Simulation summary

Ni3MoTe4 in P-43m was studied in DFT-r2SCAN, where its mean atomic volume equals 24 A^3/atom.
cubic BrCu in Pm-3m was studied in r2SCAN+D4, where its mean atomic volume equals 19 A^3/atom. In the lab, BrCu (F-43m) shows a volume of 23.09 Å³/atom (diffraction).
tetragonal RuSc2 in I4/mmm was studied in DFT-PBE, where its mean atomic volume equals 20 A^3/atom.
orthorhombic BrIrTe in Pmmn was studied in optB86b-vdW, where its mean atomic volume equals 26 A^3/atom.
Within r2SCAN+rVV10, Tl3Cu3Nb2S8 in C2 is found to have a mean atomic volume of 24 A^3/atom.
tetragonal CuHfOP in P4/nmm was studied in DFT-HSE06, where its mean atomic volume equals 13 A^3/atom.
Ca2RuO3Br in Cmcm was studied in r2SCAN+rVV10, where its mean atomic volume equals 15 A^3/atom.
Within DFT-r2SCAN, rhombohedral MnO7W2 in R-3 is found to have a mean atomic volume of 20 A^3/atom.
Within DFT-r2SCAN, rhombohedral Ag3Cs2F12Zr in R-3m is found to have a mean atomic volume of 19 A^3/atom.
Within DFT-r2SCAN, tetragonal AuCu2Ga in P4/nmm is found to have a mean atomic volume of 14 A^3/atom.
monoclinic UO3·H2O in Cc (NM calculation) was studied in r2SCAN+rVV10, where its mean atomic volume equals 10 A^3/atom. In the lab, UH2O4 (Pbca) shows a volume of 12.59 Å³/atom (diffraction).
Within r2SCAN+D4, triclinic Cl4O3S2 in P1 (NM calculation) is found to have a mean atomic volume of 21 A^3/atom.
Within DFT-PBE, trigonal O3Sb2 in P-3m1 is found to have a mean atomic volume of 25 A^3/atom. Experiment gives O3Sb2 (Fd-3m) a volume of 17.34 Å³/atom (diffraction).
K2CaOsO6 in Fm-3m was studied in DFT-PBE, where its mean atomic volume equals 15 A^3/atom.
tetragonal CdCuKS2 in I-4m2 was studied in DFT-r2SCAN, where its mean atomic volume equals 22 A^3/atom.
cubic HgNa2Te in Fm-3m was studied in DFT-r2SCAN, where its mean atomic volume equals 27 A^3/atom.
rhombohedral Ba2F12Rb2V3 in R-3m was studied in r2SCAN+U, where its mean atomic volume equals 15 A^3/atom.
Within r2SCAN+rVV10, tetragonal AsMn2NaTe in P4mm is found to have a mean atomic volume of 26 A^3/atom.
Within r2SCAN+rVV10, ScPdAs in F-43m is found to have a mean atomic volume of 19 A^3/atom.
orthorhombic Ba2CaH2Pb in Cmcm was studied in DFT-PBE, where its mean atomic volume equals 30 A^3/atom.
Within DFT-PBEsol, orthorhombic Al2LaTh in Pmmn is found to have a mean atomic volume of 27 A^3/atom.
Within r2SCAN+D4, orthorhombic HO3P in C2221 is found to have a mean atomic volume of 11 A^3/atom.
Within DFT-r2SCAN, rhombohedral As2GdY2 in R-3m is found to have a mean atomic volume of 28 A^3/atom.
orthorhombic Pt3ScY2 in Immm was studied in DFT-r2SCAN, where its mean atomic volume equals 20 A^3/atom.
tetragonal I4O3Ta2 in I41 was studied in DFT-r2SCAN, where its mean atomic volume equals 31 A^3/atom.
Within DFT-r2SCAN, hexagonal Fe2Ge4LiNi6 in P6/mmm is found to have a mean atomic volume of 13 A^3/atom.
monoclinic AlCs3EuTe4 in C2 was studied in DFT-PBE, where its mean atomic volume equals 52 A^3/atom.
triclinic F4Mn in P-1 was studied in r2SCAN+U, where its mean atomic volume equals 12 A^3/atom.
Within DFT-r2SCAN, orthorhombic Br3SrTl in Pnma is found to have a mean atomic volume of 34 A^3/atom.
Within LAK, hexagonal Cs2NaP in P63/mmc is found to have a mean atomic volume of 39 A^3/atom.
Within DFT-r2SCAN, Zr3TiPt2 in Fd-3m is found to have a mean atomic volume of 19 A^3/atom.
Within DFT-HSE06, AgCl in Pm-3m is found to have a mean atomic volume of 20 A^3/atom. Experiment gives AgCl (Fm-3m) a volume of 21.33 Å³/atom (diffraction).